Simulation summary

MnSO4 (Cmcm), +2.4% uniaxial strain along [010], other dimensions held by GGA-PBE → largest spin moment on one atom 4.548 μB, energy relative to the unstrained cell 1.575 meV/atom, uniaxial stress, positive in tension 2.271 GPa; vs experiment: unstrained MnSO4 (Cmcm): ordered moment 4.8 μB (for Mn, 4.2 K, neutron powder diffraction)